Within r²SCAN, Ta3Co3GaSiAs [C222] is found to have an electronic contribution to the dielectric constant from r2SCAN of 18.66.
Within optB86b-vdW, Ta3Au2 [I4/mmm] is found to have a theoretical density of 17.77 g/cm³, an energy relative to the most stable decomposition products of -54 meV per atom and a N(EF) of 0.67 per eV per atom.
Gd2Si2O7 [P41212] was studied in HSE, where its theoretical direct gap Eg^dir equals 6.74 eV.
Within r²SCAN, the (1 0 5) surface plane of ScIr2Si2 [I4/mmm] is found to have an electron work function of 4.28 eV.
Zn3GaS4Br [I-4] was studied in r²SCAN+rVV10, where its theoretical band gap equals 1.78 eV.
BaNb2WO6 [P-62m] was studied in r²SCAN, where its magnetization M equals 0.00 Bohr magnetons per atom.
ReAu2AlSi [P4/nmm] was studied in r²SCAN, where its formation energy per atom equals -0.34 eV per atom.
HgInGaSnP4 [I-4] was studied in r²SCAN, where its electronic contribution to the dielectric constant from r2SCAN equals 11.51.
Ba2AlNbO6 [R-3m] was studied in r²SCAN, where its V/N equals 13.4 Å³ per atom.
Within r²SCAN, GaAsO4 [P2_1/c] is found to have a V/N of 12.0 Å³ per atom. Experiment gives GaAsO4 (P3121) a volume of 13.63 Å³/atom (293 K, diffraction).
CsPt8Si8 [C2/m] was studied in r²SCAN, where its theoretical density equals 9.78 g/cm³, its energy relative to the most stable decomposition products equals 37 meV per atom, its cohesive energy (E_coh) equals 5.55 eV per atom and its N(EF) equals 0.17 per eV per atom.
Within r²SCAN, MoGeSi [I4mm] is found to have a V/N of 14.2 Å³ per atom.